[GGA-PBE] CClLuN2 [Cmmm, #65]: volume per atom = 19.7 A^3/atom
[HSE] antifluorite dirubidium oxide: volume per atom = 25.9 A^3/atom; vs experiment: volume = 25.52 Å³/atom (diffraction)
[r²SCAN+rVV10] Al3PtSr [I4mm, #107]: volume per atom = 20.6 A^3/atom
[r²SCAN+U] CaNiO6Se2 [P21/c, #14]: volume per atom = 12.7 A^3/atom